* Rb₂SCl₄IBr in I4mm: r²SCAN+D3(BJ)-ATM+SOC E_f -1.18 eV atom⁻¹
* Sn2HfSiO8 in Imm2: HSE (remark: doubtful: it includes the strain energy of another functional's geometry) E_f -2.32 eV atom⁻¹
* MgZr2Ti in P4/mmm: LAK E_f 0.01 eV atom⁻¹
* InGa3P2As2 in P-4m2: PET-OMAD-S (machine-learned potential) E_f -0.30 eV atom⁻¹
* Ca₄BiSe₂I in I4/mmm: r²SCAN E_f -1.79 eV atom⁻¹
* D022-Mn₃Ga in I4/mmm: r²SCAN E_f -0.20 eV atom⁻¹
* Mg₂ZrPt₃ in P4/mmm: HSE E_f -1.01 eV atom⁻¹
* Ta₅As₂P₃ in P-6m2: N12 E_f -0.98 eV atom⁻¹
* KLiTlSb in R3m: r²SCAN E_f -0.49 eV atom⁻¹
* Mg₂Al₂Se₅ in P-3m1: r²SCAN+D3(BJ) E_f -1.21 eV atom⁻¹
* ZnPbP2 in I-42d: r²SCAN E_f -0.08 eV atom⁻¹
* Ti₂TaAl₅ in Pmmm: MACE-MPA-0 (machine-learned potential) E_f -0.37 eV atom⁻¹
* Sn₂PbSi in R3m: DFT-LDA E_f 0.19 eV atom⁻¹
* MgCuZn2Se4 in I-42m: r²SCAN E_f -0.77 eV atom⁻¹
* IrGa in P63/mmc: PET-OMAD-S (machine-learned potential) E_f -0.15 eV atom⁻¹; vs experiment: IrGa (Pm-3m): formation enthalpy = -86.6 kJ/mol (298 K, direct synthesis calorimetry)
* BSiPN₄ in R3: optPBE-vdW E_f -0.87 eV atom⁻¹